Calculated properties

Within SCAN+rVV10, 1T-titanium disulfide is found to have an energy of formation of -1.6 eV/atom. When it is measured, the formation enthalpy is -97.3 kcal/mol, or -1.41 eV/atom (α, 298 K).

ScRhH$_{6}$ [R-3m, rhombohedral] was studied in PBEsol, where its density of states within about 0.2 eV of the Fermi level equals 0.049 states/eV per atom, its shear modulus (Hill average) equals 43.86 GPa, its Young's modulus (Hill average) equals 113.9 GPa, its elastic constant C11 equals 171.3 GPa, its elastic constant C12 equals 57.11 GPa and its elastic constant C13 equals 60.43 GPa.

Within MACE-MPA-0 (machine-learned potential), MnAl$_{2}$Pb [P6$_{3}$/mmc, hexagonal] is found to have an energy of formation of 0.2 eV/atom.

La$_{4}$SnAsTe$_{2}$ [P2/m, monoclinic] was studied in r2SCAN, where its density of states within about 0.2 eV of the Fermi level equals 0.335 states/eV per atom, its shear modulus (Hill average) equals 32.43 GPa, its Young's modulus (Hill average) equals 81.61 GPa, its Poisson's ratio (Hill average) equals 0.258, its longitudinal speed of sound in a polycrystal equals 4.013 km/s and its transverse speed of sound in a polycrystal equals 2.291 km/s.

Within PBEsol, Zn$_{2}$Pb$_{2}$SbPAs$_{2}$ [P1, triclinic] is found to have a volume of 27 Å³/atom.

C$_{12}$H$_{12}$N$_{2}$S$_{2}$ [P-1, triclinic] was studied in HSE06+D3, where its calculated smallest direct gap equals 3.678 eV.

Cd3Mg3SSe5 [P3m1] was studied in PET-OMat-S+D3(BJ) (machine-learned potential), where its energy of formation equals -0.9 eV/atom.

Within PBEsol, Ti$_{4}$WCu$_{3}$ [P4/mmm, tetragonal] (-1.5% biaxial strain in the (100) plane) is found to have a density of states within about 0.2 eV of the Fermi level of 1.043 states/eV per atom, a spin polarisation near the Fermi level of -0.32 %, a largest spin moment on one atom of 0.467 μB, an energy relative to the unstrained cell of 3.409 meV/atom and a mean in-plane stress, positive in tension of -2.148 GPa.

Sr$_{2}$ZrHfO$_{6}$ [C2/m, monoclinic] was studied in optB88-vdW, where its calculated smallest direct gap equals 3.946 eV.

Cs$_{3}$SO$_{4}$H [P-43m, cubic] was studied in HSE06, where its lattice constant a equals 6.013 Å, its density equals 3.788 g/cm³, its mean distance to the nearest neighbour equals 2.156 Å, its shortest distance from O to its first shell of neighbours equals 1.476 Å and its longest distance from O to its first shell of neighbours equals 1.476 Å.

CuNiAl [P3m1, trigonal] was studied in HSE06, where its density of states within about 0.2 eV of the Fermi level equals 0.383 states/eV per atom.

1T-tantalum disulfide (-0.75% uniaxial strain along [11-20]) was studied in rev-vdW-DF2, where its volume equals 19 Å³/atom. As measured, unstrained TaS2 (Fmm2) has a volume of 35.06 Å³/atom (diffraction).

Within PET-OMAD-S (machine-learned potential), In$_{3}$GaS$_{4}$Te$_{2}$ [Cm, monoclinic] is found to have a volume of 28 Å³/atom.

RbFeZn$_{3}$F$_{9}$ [P-6c2, hexagonal] was studied in PBE+U, where its largest spin moment on one atom equals 3.790 μB.

Within HSE06, AlNb$_{2}$Mo [Immm, orthorhombic] is found to have a calculated band gap of 0.0 eV.

Ag$_{3}$SH$_{2}$ [Immm, orthorhombic] (on the lattice of Ag3SF2) was studied in MGGAC, where its density of states within about 0.2 eV of the Fermi level equals 0.305 states/eV per atom.

Within HSE06, MgGa$_{2}$SnN$_{4}$ [Pmm2, orthorhombic] is found to have a volume of 12 Å³/atom.

As₂Cs₃K₂Rb [P3m1] was studied in PBEsol, where its energy of formation equals -0.3 eV/atom.

Within DD-r2SCANH, CrInO$_{4}$ [P-3m1, trigonal] is found to have a calculated band gap of 3.9 eV.

Within SOGGA, BaCaPt [P4/nmm] is found to have an elastic constant C44 of 12.16 GPa, a Poisson's ratio (Hill average) of 0.334, a longitudinal speed of sound in a polycrystal of 2.860 km/s, a transverse speed of sound in a polycrystal of 1.429 km/s and an elastic Debye temperature of 154.2 K.

Within SevenNet-l3i5 (machine-learned potential), Mn₂FeInN [P4/mmm, no. 123] is found to have an elastic constant C44 of 49.05 GPa, a Poisson's ratio (Hill average) of 0.361, a longitudinal speed of sound in a polycrystal of 6.030 km/s, a transverse speed of sound in a polycrystal of 2.813 km/s and an elastic Debye temperature of 416.2 K.

Within PET-OMat-S (machine-learned potential), Rh$_{2}$CoNiAl$_{4}$ [R-3m, rhombohedral] is found to have a lowest optical phonon at the zone centre (negative if imaginary) of 117.4 cm⁻¹.

Within HISS, Ca$_{2}$CoAu$_{3}$ [C2/m, monoclinic] is found to have a net moment of 0.0 μB/atom.

Within r2SCAN, Li2BeSiTe4 [P1] (+4.5% biaxial strain in the (001) plane) (remark: doubtful) is found to have a hole mass (harmonic mean over directions) of 0.709 m_e.

InGa$_{3}$Al$_{3}$As$_{7}$ [R3m, rhombohedral] was studied in r2SCAN, where its bulk modulus equals 71 GPa.

Within r2SCAN, W$_{2}$CoPtSi$_{2}$ [R-3m, rhombohedral] is found to have a density of states within about 0.2 eV of the Fermi level of 0.739 states/eV per atom.

ordered Al$_{0.5}$Ga$_{1.5}$O$_{3}$ [R3, rhombohedral] (+3% biaxial strain in the (0001) plane) was studied in HSE06@PBE, where its calculated smallest direct gap equals 4.484 eV. Experimentally, Al0.5Ga1.5O3 (alloy, monoclinic beta, C2/m) has a band gap of 5.15 eV (film, XPS energy loss onset).

Within LDA, Ti3N2O [C2/m] (remark: doubtful: it includes the strain energy of another functional's geometry) is found to have an energy of formation of -2.7 eV/atom.

Ca$_{7}$Bi$_{3}$O$_{2}$ [I4/mmm, tetragonal] was studied in HSE06, where its energy of formation equals -1.6 eV/atom.

C$_{16}$H$_{48}$Ge$_{4}$Tl$_{2}$P$_{2}$ [P-1, triclinic] was studied in BLYP+D3(BJ), where its mean electron mass equals 0.58 m_e.

Within LAK, Mg4TaAg5 [P4/mmm] is found to have a reflectance at 589 nm of 51.89 %, a refractive index at 589 nm of 2.712, an extinction coefficient at 589 nm of 2.962, a refractive index at 193 nm of 0.957 and an extinction coefficient at 193 nm of 1.389.

Within PBEsol, Co$_{3}$Pt$_{2}$ [P-3m1, trigonal] (+1.5% biaxial strain in the (0001) plane) (remark: doubtful) is found to have a net moment of 1.1 μB/atom.